Calculated properties

crystal; space group; case; experimental value; functional; remark; result
MgSc2Te4 (magnesium scandium telluride); Ama2; -; -; v2-sregTM; -; calculated min. direct gap 1.618 eV
Ba2Ag2ZrSe4S; Cm; -; -; optB88-vdW; doubtful: the gap is so narrow that the bands may be crossed or inverted; calculated min. direct gap 0.425 eV
AlBNP; C2/m; -; -; revM06; -; calculated min. direct gap 3.809 eV
ZnSb2SeSCl2; Cm; -; -; hybrid DFT (HSE06); -; "calculated min. direct gap 2.033 eV; harmonic mean of the directional hole effective masses 0.773 m_e; median energy of optical excitations 4.882 eV"
AgGaSe2 (silver gallium selenide); P-4m2; -; AgGaSe2 (I-42d): band gap = 1.83 eV (direct); r2SCAN0; -; calculated min. direct gap 1.925 eV
S; C2/c; at 1.5 GPa; -; LC-ωPBE; -; calculated min. direct gap 7.854 eV
SnTeSe4; C2/m; -; -; rev-vdW-DF2; doubtful: the gap is so narrow that the bands may be crossed or inverted; calculated min. direct gap 0.519 eV
C6H14N2Te10; P-1; -2.4% uniaxial strain along [100], other dimensions held; -; AK13; -; calculated min. direct gap 1.178 eV
delta-GaSe; -; +3.6% shear strain between [11-20] and [0001]; GaSe (P63mc): band gap = 3.5 eV (film, 1 layer, 77 K, scanning tunnelling spectroscopy); TASK; -; calculated min. direct gap 2.345 eV
cubic ScPb2TaO6; -; at 6 GPa; -; mBJ+SOC; -; calculated min. direct gap 3.409 eV
monoclinic Ag2CO3; -; +1.5% uniaxial strain along [100]; -; LAK; -; calculated min. direct gap 1.655 eV
C6H4Br2O2Se; Pc; -; -; HSE06+D3(BJ); -; calculated min. direct gap 4.114 eV
3R-Lu2CCl2; -; +2% uniaxial strain along [1-100], other dimensions held; -; r2SCAN+D3(BJ); -; calculated min. direct gap 1.335 eV
In3Ga3NP4As; P1; +0.75% biaxial strain in the (010) plane; -; DFT (r2SCAN); -; calculated min. direct gap 0.579 eV
gamma-TaNO; -; +2.25% shear strain between [100] and [010]; unstrained TaNO (C2/m): smallest direct gap = 2.59 eV (powder, optical); hybrid DFT (HSE06); doubtful: the k-points may have missed a band edge, or a crossing of bands; calculated min. direct gap 3.601 eV
Ge2SiN4; I-42d; +1% uniaxial strain along [001]; -; DFT (r2SCAN); -; calculated min. direct gap 3.228 eV